Calculated properties

Antimony substituting for tantalum (Sb_Ta) in TaMoS4 (space group R3m, #160) (substitution level 1/4) was studied in r2SCAN+D3(BJ), where its energy of substitution equals 5.19 eV. In the lab, InSe (layered, R3m) shows an electron affinity of 4.45 eV (few layers). A sheet of epsilon-InSe (space group P-6m2) (3 layers) was studied in SCAN, where its CBM depth below vacuum equals 4.59 eV. Pb2SnSSe2 (010) (space group Imm2, #44) (12.0 Å thin film) was studied in vdW-DF, where its calculated band gap equals 1.25 eV. P substituting for C (next to 3 Hf and 3 W) in Hf2WTiC4 (space group R3m) (1 in 16) was studied in DFT-PBEsol, where its D(E) averaged from about 0.4 eV below to about 0.4 eV above EF equals 0.194 states/eV per atom. In the lab, bulk CaF2 (Fm-3m) shows a smallest direct gap of 12.1 eV (far-UV reflectance). Within hybrid DFT (HSE06), cubic CaF2 (311) (4.9 Å thin film) is found to have a calculated Eg^dir of 6.975 eV. Ca5RhPd4 (110) (space group P4/mmm, #123) (5.0 Å thin film) was studied in DFT-PBEsol, where its electron work function equals 2.72 eV. TaTe5 (space group Cmcm) was studied in r2SCAN+D3(BJ), where its unit cell dimension a equals 3.784 Å, its unit cell dimension b equals 14.25 Å and its c-axis lattice parameter equals 13.94 Å. Within r2SCAN+rVV10, LiFeO3 (100) (space group Pnna, #52) (4.8 Å thin film) (remark: not the ground state) is found to have a CBM depth below vacuum of 6.37 eV. Within DFT (LDA), bromine substituting for sulfur (Br_S) in Cu2ZnGeS2Te2 (space group C2, #5) (substitution level 1/8) (remark: doubtful) is found to have a total spin moment ms of the cell of 0.000 μB and a maximum site-projected spin moment of 0.000 μB. Within DFT-PBEsol, bromine substituting for oxygen (Br_O) (site 2 of 3) in Ruddlesden–Popper Sr3V2O7 (space group I4/mmm, #139) (substitution level 1/28) (remark: doubtful) is found to have an energy of substitution of 3.28 eV. Ir (0001) (space group R-3m, #166) (13.3 Å thin film) was studied in r2SCAN+SOC (remark: doubtful: it includes the strain energy of another functional's geometry), where its E_surf equals 2.29 J m⁻². Within PBE0-1/3, europium substituting for lanthanum (Eu_La) in monoclinic LaTaO4 (substitution level 1/4) (remark: doubtful) is found to have a calculated largest energy gap near the Fermi level of 5.805 eV. Within rVV10, a neutral vanadium self-interstitial in Mo2V2Se7Te (space group Cm, #8) (24-atom cell, chemical potentials of the pure elements) (remark: doubtful: the cells may differ in a second way, such as a distortion that only some of them made, so their differences needn't come from the stated change) is found to have a ΔEf of 0.80 eV. SrTeF6 (010) (space group C2/m, #12) (9.5 Å thin film) was studied in HISS+SOC (remark: doubtful: it includes the strain energy of another functional's geometry), where its E_surf equals 0.40 J m⁻². Within hybrid DFT (HSE06), fluorine substituting for oxygen (F_O) (2-fold site) in GdSeO3Cl (space group Pnma, #62) (substitution level 1/12) is found to have a calculated energy separation between the highest filled and lowest empty states of 2.319 eV, a total spin moment ms of the cell of 27 μB and a maximum site-projected spin moment of 6.931 μB. MnFeAs (10-10) (space group P-62m, #189) (5.4 Å thin film) was studied in DFT (r2SCAN), where its mean NN distance equals 2.442 Å, its extent of the slab's atomic coordinates along the surface normal equals 4.104 Å and its smallest interatomic separation equals 2.403 Å. Ir2Co (100) (space group C2/m, #12) (14.0 Å thin film) was studied in DFT (r2SCAN), where its D(E) averaged from about 0.2 eV below to about 0.2 eV above EF equals 1.010 states/eV per atom, its degree of spin polarisation around EF equals -12.70 % and its maximum site-projected spin moment equals 2.130 μB. The (101) surface of Rh5Pt2 (space group I4/mmm) (8.0 Å film) was studied in r2SCAN+SOC, where its calculated band gap equals 0.00 eV. Within DFT (LDA), Pb3Sn3SeTe5 (space group P2/m, #10) is found to have a calculated largest energy gap near the Fermi level of 0.233 eV and a calculated energy separation between the highest filled and lowest empty states of 0.233 eV. Within r2SCAN+rVV10, bromine substituting for tellurium (Br_Te) (next to 3 Mo) in WMoTe4 (space group P-6m2, #187) (substitution level 1/16) is found to have a unit cell dimension a of 3.525 Å, a c-axis lattice parameter of 14.25 Å, an average bond length at the dopant site (3 nearest neighbors) of 2.616 Å and a change in cell volume per atom of -0.968 %. The (110) surface of MgSiO3 post-perovskite (space group Cmcm) (7.7 Å film) was studied in HISS (remark: doubtful: it includes the strain energy of another functional's geometry), where its E_surf equals 1.79 J m⁻². Within DFT (r2SCAN), MgBeSi2AsP3 (space group P1, #1) is found to have an average bond length from P to its 4 closest atoms of 2.308 Å. Pb substituting for Ag (site 2 of 2) in MgAg2SnTe4 (space group I-4) (1 in 8) was studied in DFT-PBEsol, where its calculated energy separation between the highest filled and lowest empty states equals 0.000 eV. Mn substituting for Cr (site 1 of 2) in CaCr2HfO6 (space group R3) (1 in 8) was studied in DFT (r2SCAN), where its energy of substitution equals 1.13 eV. Within SOGGA, Ba2RhBiN (space group P4/mmm, #123) is found to have a D(E) averaged from about 0.4 eV below to about 0.4 eV above EF of 0.461 states/eV per atom. Within MS0, a neutral aluminum-on-gallium antisite (Al_Ga) (site 4 of 4) in InGa4AlP6 (space group Pmm2, #25) (24-atom cell, chemical potentials of the pure elements) (remark: doubtful: it includes the strain energy of another functional's geometry) is found to have a ΔEf of -0.74 eV. Bromine substituting for sulfur (Br_S) (site 1 of 3) in TeS (space group P1, #1) (Br doping level: 16.7%) was studied in HSE06+D3(BJ), where its calculated energy separation between the highest filled and lowest empty states equals 0.000 eV. Co2Ni2Cu3 (space group R-3m, #166) was studied in EAM (force field), where its c44 equals 53.74 GPa, its ν_VRH equals 0.311, its vL (polycrystal) equals 5.141 km s⁻¹, its transverse elastic wave velocity in the polycrystal equals 2.694 km s⁻¹ and its θD from elastic constants equals 399.1 K. Sn2SiSe3S (space group Cm, #8) was studied in hybrid DFT (HSE06) (remark: doubtful: the cell and its end members may not have kept one structure), where its ΔH_mix relative to Sn2SiSe4 (Cm) and Sn2SiS4 (Cm) equals 1.575 meV per atom. Hf2ZrTiO8 (space group Imm2, #44) was studied in DFT (LDA) (remark: doubtful: it includes the strain energy of another functional's geometry), where its ΔH_mix relative to Hf3TiO8 (Immm) and Zr3TiO8 (Immm) equals 0.923 meV per atom. Within DFT (r2SCAN), the (010) surface of In3Al2P3Sb2 (space group Cm) (4.2 Å film) is found to have a CBM depth below vacuum of 3.54 eV. Within r2SCAN+D4, the (11-20) surface of BaTlAs (space group P3m1) (9.2 Å film) is found to have a CBM depth below vacuum of 2.60 eV.